Simulation summary

crystal, space group, system, functional, remark, result, experiment
ordered Sn0.75Si0.25, P3m1, "(11-20) facet, H-passivated thin film, t = 4.4 Å", PBE, -, calculated band gap 2.22 eV, -
Ni2Si, Fm-3m, -, RPBE, doubtful, density of states within about 0.4 eV of the Fermi level 0.552 states/eV per atom, -
ordered Si0.5Sn0.5, Imm2, "neutral silicon vacancy (site 3 of 3), supercell of 30 atoms", r2SCAN, -, mean outward shift of the defect site's first shell of neighbours -0.459 Å; largest shift of a host atom 1.980 Å, -
wurtzite indium monoarsenide, -, -, PBEsol+D3(BJ), -, calculated band gap 0.00 eV, "InAs (wurtzite, P63mc): band gap 0.44 eV (nanostructure, 300 K, polarized photocurrent spectroscopy)"
Ti2Ni2GeSi, Pmn21, "(100) surface, 5.5 Å film", PBE, -, work function 4.21 eV, -
wurtzite aluminium arsenide, P63mc, "(10-10) facet, slab thickness = 6.9 Å", revPBE, -, electron affinity 3.58 eV, "AlAs (zincblende, F-43m): electron affinity 3.5 eV (298 K)"
bronze-phase titanium(IV) oxide, -, "(110) facet, slab thickness = 3.6 Å", r2SCAN, -, surface energy 0.67 J/m², "TiO2 (rutile, P42/mnm): mean surface energy 2.2 J/m² (anhydrous surface)"
tetragonal silver gallium disulfide, -, -, PBE, -, volume 22.3 Å³ per atom, volume 21.30 Å³/atom (diffraction)